Computed values

| Compound | Symmetry | Case | Theory | Remark | Result | measured |
|---|---|---|---|---|---|---|
| V5S8 | C2/m | La substituting for V (site 3 of 3), 1 in 10 | DFT-r2SCAN | - | unit-cell parameter a 10.91 Å; lattice constant b 7.128 Å; c-axis length 8.082 Å; ⟨d⟩ from the doped site to its 6 NNs 2.831 Å; change in average atomic volume 8.441 % | - |
| rhombohedral Pt2NiAl3 | R3m, no. 160 | Ga dopant on an Al site (site 2 of 3), 8.33% Ga substitution | DFT-r2SCAN | - | unit-cell parameter a 4.043 Å; c-axis length 20.93 Å; ⟨d⟩ from the doped site to its 10 NNs 2.765 Å; change in average atomic volume 0.072 % | - |
| tetragonal PtNi3Al4 | I4/mmm, no. 139 | - | DFT-r2SCAN | - | unit-cell parameter a 4.113 Å; c-axis length 11.79 Å; ρ_calc 7.982 g/cm3; mean nearest-neighbour distance 2.499 Å; shortest nearest-neighbor distance 2.475 Å | - |
| monoclinic ordered AlP0.875As0.125 | Pm, no. 6 | - | DFT-r2SCAN | - | unit-cell parameter a 6.739 Å; lattice constant b 3.891 Å; c-axis length 12.91 Å | - |
| orthorhombic Rh2Sn | Pnma, no. 62 | - | DFT-r2SCAN | - | unit-cell parameter a 5.548 Å; lattice constant b 4.223 Å; c-axis length 8.052 Å; ρ_calc 11.43 g/cm3; mean nearest-neighbour distance 2.655 Å; shortest nearest-neighbor distance 2.643 Å | a = 5.52, b = 4.221, c = 8.209 Å (diffraction, on the paper's own axes) |
| Ba2LaRuO6 | P-1 | Se substituting for O (site 3 of 3), 1 in 24 | DFT-r2SCAN | not the ground state | unit-cell parameter a 6.085 Å; lattice constant b 6.022 Å; c-axis length 6.237 Å; mean dopant–nearest-neighbour distance 2.399 Å; change in average atomic volume 3.649 % | - |
| cubic TaHg3 | Pm-3m, no. 221 | - | DFT-r2SCAN | - | unit-cell parameter a 4.305 Å | - |
| orthorhombic ordered ZnSe0.4Te0.6 | Imm2, no. 44 | - | DFT-HSE06 | - | unit-cell parameter a 4.225 Å; lattice constant b 21.14 Å; c-axis length 5.947 Å; ρ_calc 5.423 g/cm3; mean nearest-neighbour distance 2.542 Å; shortest nearest-neighbor distance 2.480 Å | - |
| CdI2-type titanium(IV) telluride | - | Ge dopant on a Ti site, 25% Ge substitution | r²SCAN+rVV10 | - | unit-cell parameter a 3.887 Å; c-axis length 6.417 Å; ⟨d⟩ from the doped site to its 6 NNs 2.827 Å; change in average atomic volume 2.691 % | - |
| rhombohedral diiron trioxide (Fe2O3) | R-3c, no. 167 | Ni dopant on a Fe site, 1 out of 16 | DFT-r2SCAN | - | unit-cell parameter a 4.994 Å; c-axis length 13.65 Å; ⟨d⟩ from the doped site to its 6 NNs 2.063 Å; change in average atomic volume 13.72 % | - |
| LaRu2Al2B | P4/mmm | - | DFT-r2SCAN | - | unit-cell parameter a 4.214 Å; c-axis length 5.672 Å; ρ_calc 6.690 g/cm3; mean nearest-neighbour distance 2.374 Å; mean bond length at the Al site for 6-fold coordination 2.640 Å | a = 4.21, c = 5.661 Å (295 K, diffraction) |
| monoclinic ordered In0.625Al0.375N | Pm, no. 6 | - | DFT-r2SCAN | - | unit-cell parameter a 5.403 Å; lattice constant b 6.735 Å; c-axis length 5.898 Å | - |
| YMn2Al2C | P4/mmm | N substituting for C, 1 in 4 | DFT-r2SCAN | - | unit-cell parameter a 3.886 Å; c-axis length 5.690 Å; ⟨d⟩ from the doped site to its 4 NNs 1.929 Å; change in average atomic volume 0.075 % | - |
| tetragonal WPd9Zn2 | P4/mmm, no. 123 | Au dopant on a Pd site (site 3 of 4), 2.78% Au substitution | DFT-r2SCAN | - | unit-cell parameter a 3.879 Å; c-axis length 11.74 Å; ⟨d⟩ from the doped site to its 12 NNs 2.790 Å; change in average atomic volume 0.358 % | - |
| tetragonal Sr2MgCu3As4 | P-4m2, no. 115 | P dopant on an As site (site 2 of 3), 1 out of 16 | DFT-r2SCAN | - | unit-cell parameter a 4.339 Å; c-axis length 10.39 Å; ⟨d⟩ from the doped site to its 4 NNs 2.392 Å; change in average atomic volume -0.534 % | - |
| rhombohedral Sb2Se2Te | R-3m, no. 166 | As dopant on a Se site, 1 out of 14 | r²SCAN+D3(BJ) | - | unit-cell parameter a 4.099 Å; c-axis length 29.42 Å; ⟨d⟩ from the doped site to its 3 NNs 2.745 Å; change in average atomic volume -0.948 % | - |
| ZrV2O7 | Pa-3 | Y substituting for Zr, 1 in 4 | DFT-r2SCAN | - | unit-cell parameter a 9.002 Å; ⟨d⟩ from the doped site to its 6 NNs 2.241 Å; change in average atomic volume 2.978 % | - |
| TiNb3Ga2 | - | (010) film, about 13 Å thick (on the ordered crystal's own axes) | DFT-PBEsol | - | unit-cell parameter a 3.561 Å; lattice constant b 4.212 Å; mean nearest-neighbour distance 2.739 Å; thickness d from the bottommost to the topmost atom 10.68 Å | - |
| tetragonal CrPt2Al | P4/mmm, no. 123 | - | DFT-PBEsol | - | unit-cell parameter a 3.961 Å; c-axis length 3.627 Å | - |
| TiSn4Se10 | C2/m | - | HSE06+D3 | - | unit-cell parameter a 23.20 Å; lattice constant b 3.761 Å; c-axis length 9.160 Å; ρ_calc 5.608 g/cm3; mean nearest-neighbour distance 2.651 Å; angle β between the conventional lattice vectors a and c 103.5 ° | - |
| triclinic Ga5BAs6 | P1, no. 1 | Si dopant on an As site (site 5 of 6), 1 out of 24 | DFT-r2SCAN | - | unit-cell parameter a 3.888 Å; lattice constant b 6.782 Å; c-axis length 10.33 Å; ⟨d⟩ from the doped site to its 4 NNs 2.312 Å; change in average atomic volume -0.399 % | - |
| D022 tantalum trialuminide | - | Nb dopant on an Al site (site 1 of 2), 1 out of 27 | DFT-r2SCAN | - | unit-cell parameter a 3.867 Å; c-axis length 8.456 Å; ⟨d⟩ from the doped site to its 12 NNs 2.841 Å; change in average atomic volume 1.051 % | - |
| tetragonal ordered Mg0.5Hg0.25Zn0.25Se | I-42m, no. 121 | - | DFT-r2SCAN | - | unit-cell parameter a 5.962 Å; c-axis length 11.72 Å | - |
| tetragonal iron orthovanadate (FeVO4) | I-4m2, no. 119 | N dopant on an O site, 1 out of 16 | DFT-PBEsol | - | unit-cell parameter a 5.737 Å; c-axis length 8.002 Å; ⟨d⟩ from the doped site to its 2 NNs 1.716 Å; change in average atomic volume -2.953 % | - |